SrGeO₃ (space group Pm-3m, no. 221); r2SCAN+rVV10; atomic volume: 10.9 Å^3/atom; vs expt.: SrGeO3 (C2/c): volume 15.91 Å³/atom (293 K, diffraction)
barium palladium uranium oxide Ba₂PdUO₆ (space group Fm-3m, no. 225); r2SCAN+U; density ρ: 7.66 g/cm^3; energy relative to competing phases: 78 meV atom⁻¹
cesium silver chromium chloride Cs₂AgCrCl₆ (space group R-3m, no. 166); r2SCAN+U; density ρ: 3.78 g/cm^3; energy relative to competing phases: -11 meV atom⁻¹
sodium chromium fluoride NaCrF₄ (space group C2, no. 5); r2SCAN+U; net magnetization: 0.00 μB/atom
KCoF4 (space group Pmm2); HSE06; atomic volume: 15.0 Å^3/atom
Fe2O2(CO3) (space group Imm2); PBE; largest atom-resolved magnetic moment: 3.33 μB; saturation magnetic polarisation J_s: 0.00 T; lowest energy among non-FM spin configurations, referenced to FM: -424 meV per magnetic atom
MnZnSi2As4 (space group I-4), double counting: following, kelvin: 600; PBEsol+DMFT at 600 K; share of the density of states projected onto magnetic ions at the poorer edge of that gap: 5 %
zirconium iron phosphide Zr₂FeP₂ (space group P6₃/mmc, no. 194), non-spin-polarized; r2SCAN; atomic volume: 15.9 Å^3/atom